Simulation summary

r²SCAN run on rhombohedral SnCsF3 (space group R3c) finished: average volume per atom = 23.3 Å3/atom; vs lab value: SnCsF3 (P21/c): volume 22.72 Å³/atom (296 K, diffraction)